CoPd3 (P63/mmc, No. 194), fixed CoNi3 cell by GGA-PBEsol → theoretical band-gap energy 0.00 eV
ZnSnO3 (R3c, No. 161), ε_[0001] = -0.75%, uniaxial by GGA-PBE → mean atomic volume 11.7 Å³/atom
Cs2HfZrBr6 (P-3m1, No. 164) by r²SCAN (remark: doubtful: it includes the strain energy of another functional's geometry) → enthalpy of formation -1.67 eV atom⁻¹
MgSnSSe (R3m, No. 160) by revPBE → enthalpy of formation -0.76 eV atom⁻¹
Ti2NbMoC4 (R3m) by PET-OMat-S (machine-learned potential) → mean atomic volume 10.6 Å³/atom
Nb2O5 (Pmmn, No. 59), (001) biaxial strain, ε = -1.2% by GGA-PBE (remark: doubtful) → energy difference ΔE with respect to the unstrained lattice 5.345 meV atom⁻¹
Ca2OS (P-4m2, No. 115) by HSE06@PBE → theoretical band-gap energy 3.98 eV
KLi4NbO5 (P-1, No. 2) by GGA-PBEsol (remark: doubtful) → CBM effective mass 4.79 m_e
LaLuAl2O6 (R3), +1% biaxial strain in the (0001) plane by GGA-PBE → hole effective mass m_h* harmonically averaged over directions 0.972 m_e, energy difference ΔE with respect to the unstrained lattice 2.707 meV atom⁻¹, average in-plane stress (tensile positive) 4.263 GPa
La2BiAlO6 (P-6m2, No. 187) by GGA-PBE → hole effective mass m_h* harmonically averaged over directions 1.143 m_e
Na2GeO3 (Cmc21) by GGA-PBEsol (remark: without LO-TO splitting) → highest Γ-point phonon frequency 774 cm^-1
ScTaO4 (Cmmm, No. 65), (001) biaxial strain, ε = -3.6% by GGA-PBE → distance from oxygen to the furthest atom in its first coordination sphere 2.093 Å, out-of-plane strain ε_⊥ for the (001) orientation 2.351 %
TiGe2 (I4/mmm, No. 139) by r²SCAN → calculated density 6.652 g/cm³, mean nearest-neighbour distance 2.755 Å, a-axis lattice constant 3.362 Å, cell length c 8.529 Å, minimum distance from Ti to any other atom 2.755 Å; vs experimental value: TiGe2 (TiSi2 type, Fddd): density = 6.69 g/cm³ (X-ray)
GeSi3 (R3m), +2.4% biaxial strain in the (0001) plane, other dimensions held by Tersoff (force field) (remark: without LO-TO splitting) → highest Γ-point phonon frequency 488 cm^-1; vs experimental value: Si0.75Ge0.25 (diamond-type random alloy, Fd-3m): highest zone-centre phonon = 502 cm⁻¹ (film, 300 K, Raman scattering)
HgPbO3 (R32, No. 155), biaxially strained by +2% in the (0001) plane, cell otherwise fixed by GGA-PBEsol → energy difference ΔE with respect to the unstrained lattice 10.67 meV atom⁻¹, average in-plane stress (tensile positive) 5.427 GPa
TaMoTe4, 2D sheet by PET-MAD-S 1.6 (machine-learned potential) → average two-dimensional elastic modulus E_2D 60.29 N/m
Zr2As2ClBr, sheet by HSE06@PBE (remark: doubtful) → valence band maximum below the vacuum level 5.32 eV
In3As2Sb (I-4m2, No. 119) by r²SCAN → mean atomic volume 30.7 Å³/atom
gamma-H2CdO2, ε_[100] = +1%, uniaxial by HSE06@PBE → theoretical minimum direct energy gap 3.310 eV
WVS2Te2 (P3m1, No. 156), fixed WMoS2Te2 cell by r2SCAN+rVV10 → net spin moment 0.17 Bohr magnetons per atom
YIn2N3 (P-3m1, No. 164) by r2SCAN+rVV10 (remark: doubtful) → hole effective mass m_h* harmonically averaged over directions 0.655 m_e
Al2InGaO6 (R3, No. 146) by GGA-PBE (remark: doubtful) → hole effective mass m_h* harmonically averaged over directions 1.998 m_e
Zn2SnGeO6 (R3, No. 146), (0001) biaxial strain, ε = +1.6% by vdW-DF-cx → hole effective mass m_h* harmonically averaged over directions 3.364 m_e
Ta4NbMo3C4 (Pm, No. 6) by MACE-MPA-0 (machine-learned potential) → B_0 270 GPa
FePtPdNi (Pmmm, No. 47) by GGA-PBEsol → mean atomic volume 13.0 Å³/atom
MnFeTi2O6 (R3, No. 146) by GGA-PBEsol (remark: not the ground state) → net spin moment 0.90 Bohr magnetons per atom
ZrNb2TaSi8 (C222), +1.2% biaxial strain in the (001) plane by GGA-PBE → mean atomic volume 15.4 Å³/atom
YScSi2O7 (C2/c), C2 order with 33% unlike pairs by SevenNet-0 (machine-learned potential) → B_0 147 GPa
ordered CeTe0.5S0.5 (P4/mmm, No. 123), (100) biaxial strain, ε = +1% by GGA-PBEsol → net spin moment 0.34 Bohr magnetons per atom
Sr2HfSnO6 (Fm-3m, No. 225), external pressure of 4.5 GPa by r²SCAN → a-axis lattice constant 8.103 Å, calculated density 7.096 g/cm³, mean nearest-neighbour distance 2.191 Å, mean bond length between the Sr site and its 12 nearest neighbours 2.865 Å
antifluorite Li2Te (Fm-3m), at 6 GPa by GGA-PBE → static ε_r 7.3
Hf3ZrCN3 (Pm, No. 6), ε_[100] = +0.8%, uniaxial by PET-OMAD-S (machine-learned potential) → mean atomic volume 11.8 Å³/atom